Formula	Symmetry	System	measured	Theory	Remark	Result
rutile SnO2	P42/mnm	-	highest zone-centre phonon = 779.5 cm⁻¹ (rutile, powder, 80 K, Raman spectroscopy)	DFT (PBEsol)	without LO-TO splitting	highest-frequency Γ mode without LO–TO splitting 733 cm^-1
Ag1 Al3	#139	-	-	PET-OMat-S (machine-learned potential)	-	mean atomic volume 17 A^3/atom
Al1 In2 N1 Sb2	#119	-	-	PET-MAD-S 1.6 (machine-learned potential)	without LO-TO splitting	highest-frequency Γ mode without LO–TO splitting 380 cm^-1
Hg1 Pb1 S2	#160	-	-	DFT (PBE)	-	computed band gap Eg 1.0 eV
Be2 Cd1 Hg1 S4	#156	-	-	r2SCAN meta-GGA	-	second-order elastic constant C13 46.77 GPa; second-order elastic constant C33 182.0 GPa; second-order elastic constant C44 25.15 GPa; νH 0.319; polycrystalline P-wave velocity 4.702 km/s; S-wave velocity of the polycrystalline material 2.424 km/s
Y3AlN4	R-3m	on the lattice of Sc3AlN4	-	DFT (PBEsol)	without LO-TO splitting	highest-frequency Γ mode without LO–TO splitting 741 cm^-1
Si5 Sn1	#36	-	-	DFT (PBE)	doubtful: the gap is so narrow that the bands may be inverted	conduction-band effective mass 0.24 m_0
Al1 Sb1	#63	-1.5% strain applied along the [010] axis	-	DFT (PBEsol)	-	electronic DOS in a window of about ±0.2 eV centered on the Fermi energy 0.326 states/eV per atom; energy relative to the unstrained structure 0.347 meV/atom; σ_uniaxial (tensile > 0) -0.358 GPa
Pb2 S1 Se1	#160	-	PbS0.5Se0.5 (alloy, Fm-3m): band gap = 0.33 eV (300 K)	PW91	-	computed direct band gap 1.231 eV
Cl3 Cr1	-	sheet, under an in-plane biaxial strain of +1%	-	DFT-LDA	-	maximum site-projected spin moment 2.656 Bohr magnetons; energy relative to the unstrained structure 0.702 meV/atom; average in-plane stress σ2D (+ tensile, − compressive) 0.520 N/m
Bi2 Ge1 Se2 Te2	#160	-	-	PET-MAD-S 1.6 (machine-learned potential)	-	K0 36 GPa
W7Mo	C2/m	+1% biaxial strain in the (001) plane	-	DFT (PBE)	-	mean atomic volume 16 A^3/atom
β-Si3N4	P63/m	+2.4% uniaxial strain along [0001], other dimensions held	unstrained Si3N4 (Fd-3m): band gap = 5.05 eV	PBE+D3(BJ)	-	computed direct band gap 3.966 eV
Ge1 Si2 Sn1	#6	-	-	DFT (PBE)	-	computed band gap Eg 0.0 eV
Sn3HfF10	Pmmm	at 3 GPa	-	DFT (PBE)	-	conduction-band effective mass 0.43 m_0
sphalerite (ZnS)	-	(001)-plane biaxial strain: -1%	unstrained ZnS (F-43m): highest zone-centre phonon = 277 cm⁻¹ (Raman scattering at room temperature)	DFT-LDA	without LO-TO splitting	highest-frequency Γ mode without LO–TO splitting 298 cm^-1
C6 Si5 Sn1	#156	-	-	DFT (PBEsol)	-	mean atomic volume 11 A^3/atom
Ge1 Li2 Se6 W1	#146	-	-	DFT (PBEsol)	-	E_form -0.4 eV atom⁻¹
Cu5FBr4	I4/mmm	at 9 GPa	-	r2SCAN meta-GGA	-	mean atomic volume 17 A^3/atom
tetragonal EuTiO₃	-	(001)-plane biaxial strain: -1.2%	-	MACE-MPA-0 (machine-learned potential)	-	energy relative to the unstrained structure 3.327 meV/atom; half-trace of the in-plane stress tensor (compression negative) -3.708 GPa
In1 Sc1 Se2 Te1	-	sheet	-	DFT (PBEsol)	-	computed direct band gap 1.019 eV
beta-Pd₃Mg	#221	-	-	r2SCAN meta-GGA	-	minimum optical phonon frequency ω_min at the Γ point (imaginary modes negative) 133.6 cm^-1
F6 Hf1 K2	#15	-	-	DFT-LDA	-	conduction-band effective mass 2.38 m_0
O4 Ti1 V1	#47	-	-	CHGNet 0.3.0 (machine-learned potential)	-	Voigt–Reuss–Hill shear modulus 55.22 GPa; Hill-averaged Young's modulus 150.6 GPa; νH 0.364; polycrystalline P-wave velocity 7.762 km/s; S-wave velocity of the polycrystalline material 3.590 km/s; Debye temperature from elastic constants 549.5 K
Ba2 O6 Sb1 Ta1	#123	-	-	DFT-LDA	-	electronic DOS in a window of about ±0.2 eV centered on the Fermi energy 0.105 states/eV per atom
C2 Fe1 N2 Te2	#12	-	-	DFT-LDA	doubtful	conduction-band effective mass 0.43 m_0
Bi1 Li1 O6 Sn2	#146	pressure: 4 GPa	-	DFT (PBE)	-	conduction-band effective mass 0.95 m_0
bcc Fe	Im-3m	-	saturation moment per atom = 2.2 μB (bulk)	WC	-	net spin moment 2.1 Bohr magnetons per atom
hexagonal diamond Si	-	(101̄0)-plane biaxial strain: -0.5%	unstrained Si (Fd-3m): electron mass = 0.26 mₑ (a conductivity mass)	DFT (PBEsol)	doubtful: the gap is so narrow that the bands may be inverted	conduction-band effective mass 0.27 m_0
Bi1 O3 Ti1	#221	-	-	LAK	-	electronic DOS in a window of about ±0.2 eV centered on the Fermi energy 0.513 states/eV per atom
Cd1 O3 Zn2	#44	-	-	DFT (PBEsol)	doubtful: the gap is so narrow that the bands may be crossed or inverted	computed band gap Eg 0.1 eV
monoclinic HfO₂	-	(001)-plane biaxial strain: +3%	unstrained HfO2 (monoclinic, P21/c): smallest direct gap = 5.61 eV (powder, 300 K, diffuse reflectance)	GW (G0W0 from PBE)	-	computed direct band gap 5.581 eV